## GaPOTeSe2 (P1)
DD-RSH-CAM results
computed energy gap: 2.6 eV

## ZnHg2Te3 (I-4m2)
PBEsol results
cell volume per atom: 32 Å3/atom

## BeZn4STe4 (I-4)
PBEsol results
total (electronic + ionic) dielectric constant: 11

## Ti₃W (No. 223)
EAM (force field) results
cell volume per atom: 18 Å3/atom

## Cs₂CaO₂ (No. 164)
PET-OMat-S+D3(BJ) (machine-learned potential) results
c44: 44.05 GPa
Poisson's ratio (Voigt–Reuss–Hill average): -0.002

## RbAu₃Te₂ (No. 164)
r2SCAN results
density: 7.560 g/cm^3
⟨d_NN⟩: 2.819 Å
unit-cell edge length a: 6.351 Å
unit-cell parameter c: 5.858 Å
mean bond length between the Au site and its 6 nearest neighbours: 2.990 Å

## rock-salt hafnium mononitride (No. 225), under +1.8% shear between [110] and [001]
r2SCAN results
remark: without LO-TO splitting
highest-frequency Γ mode without LO–TO splitting: 494 cm^-1

## calcium tungsten oxide (CaWO₄) (No. 88), pressure: 3 GPa
PBEsol results
remark: without LO-TO splitting
highest-frequency Γ mode without LO–TO splitting: 913 cm^-1
experiment: CaWO4 (I41/a) at ambient pressure: highest zone-centre phonon 910 cm⁻¹ (spontaneous Raman)

## CaGa₂Se₂Te₂ (No. 66)
HISS results
electron band mass: 0.33 m₀

## La₂AgSi (No. 47)
HSE06 results
cell volume per atom: 27 Å3/atom

## InBAl₃Sb₅ (No. 44)
r2SCAN results
remark: without LO-TO splitting
highest-frequency Γ mode without LO–TO splitting: 483 cm^-1

## SnB2O3Br2 (P31m)
r2SCAN results
remark: doubtful
direction-averaged optical dielectric constant: 6.194
n_avg (long-wavelength limit, mean over directions): 2.489

## Tl₂Ga₂Se₃Te (No. 160)
SevenNet-l3i5+D3(BJ) (machine-learned potential) results
lowest zone-centre optic mode frequency (negative when imaginary): 11.82 cm^-1

## Ca₃As₂P (No. 189), +1.5% [0001] uniaxial strain
HSE06 results
computed direct band gap: 1.650 eV
strain energy: 1.727 meV/atom
uniaxial stress (tension positive): 1.433 GPa

## Ba₂Zn₂SiPb (No. 187), under +0.75% shear between [1-100] and [11-20]
HSE06 results
density of states within about 0.2 eV of the Fermi energy: 0.236 states/eV per atom
strain energy: 0.172 meV/atom
shear stress: 0.229 GPa

## Hf₃VO₈ (No. 71)
AM05 results
magnetization M: 0.1 Bohr magnetons per atom